Computed values

| formula | symmetry | case | theory | remark | calculated energy gap [eV] | observed |
|---|---|---|---|---|---|---|
| Pd5In | P-62m | on the lattice of Ag5In | r2SCAN meta-GGA | - | 0.0 | - |
| CsKBe2Br6 | Cm, No. 8 | +1.5% biaxial (100) strain at constant perpendicular cell length | MN12-SX | - | 4.7 | - |
| Sn3SeS5 | R3, No. 146 | uniaxial strain ε = -1.5% along [11-20] | GW (G₀W₀@r2SCAN) | - | 2.2 | - |
| AuIn3P2Se2 | P-4m2, No. 115 | at the lattice parameters of AgIn3P2Se2 | HSE06 hybrid DFT | - | 0.2 | - |
| GaAlS2Se | Cm, No. 8 | +1% (100) biaxial strain | HSE06 hybrid DFT | - | 2.9 | - |
| Sr3Al2As3P | C2, No. 5 | - | HSE06 hybrid DFT | - | 1.9 | - |
| LaPdAuZn | R3m | - | HSE06 hybrid DFT | - | 0.0 | - |
| MgCdPd3Si | R3m, No. 160 | +1.6% [1-100] uniaxial strain, lateral dimensions fixed | r2SCAN meta-GGA | - | 0.0 | - |
| CuGeAsSe | R3m, No. 160 | - | PBEsol+SOC | - | 0.0 | - |
| Ca2AuGa3 | Cm, No. 8 | uniaxial strain ε = -1.6% along [001] | r2SCAN meta-GGA | - | 0.0 | - |
| Ni5SbTe2 | I4/mmm | at 2 GPa | DFT-LDA | - | 0.0 | - |
| LuAg2Al | Fm-3m, No. 225 | - | r2SCAN meta-GGA | - | 0.0 | - |
| ZrNiSn (zirconium nickel stannide) | P63mc, No. 186 | at the lattice parameters of ZrPdSn | PBEsol+DMFT | - | 0.0 | unstrained ZrNiSn (half-Heusler, F-43m): band gap 0.5 eV (single crystal, angle-resolved photoemission spectroscopy) |
| Sb2Se3 (diantimony triselenide) | P-1, No. 2 | - | HSE06+D3(BJ) | - | 1.6 | Sb2Se3 (Pnma): band gap 1.18 eV (298 K) |
| Rb2TiBr6 (rubidium hexabromotitanate(IV)) | I4/m, No. 87 | at the lattice parameters of Rb2ZrBr6 | evGW0@r2SCAN | - | 4.4 | - |
| BaS2 (barium disulfide) | I4/mcm, No. 140 | +0.5% (001) biaxial strain | DD-r2SCANH | - | 2.9 | BaS2 (C2/c): band gap 2.72 eV (nanostructure, diffuse reflectance) |
| rock-salt ZnO | Fm-3m | - | rev-vdW-DF2 | doubtful | 0.8 | ZnO (phase not stated): band gap 3.4 eV (Zn-excess phosphor) |
| YLu3B4 | Cm, No. 8 | - | WC | - | 0.0 | - |
| ScSn2 | Cmcm, No. 63 | - | HSE06 hybrid DFT | - | 0.0 | - |
| KN3 | P4/mmm | - | HSE06 hybrid DFT | - | 4.9 | - |
| ZnHg5Te6 | I222, No. 23 | - | DFT (PBEsol) | - | 0.0 | - |
| CsHf2N3 | P-3m1 | - | r2SCAN meta-GGA | doubtful: two programs disagree under PBEsol | 1.4 | - |
| RhCu3 | Pmmm | on the lattice of AuCu3 | PBEsol+SOC | - | 0.0 | - |
| CoAu2CuSn2 | Immm, No. 71 | uniaxial strain ε = +0.75% along [100] | AM05 | not the ground state | 0.0 | - |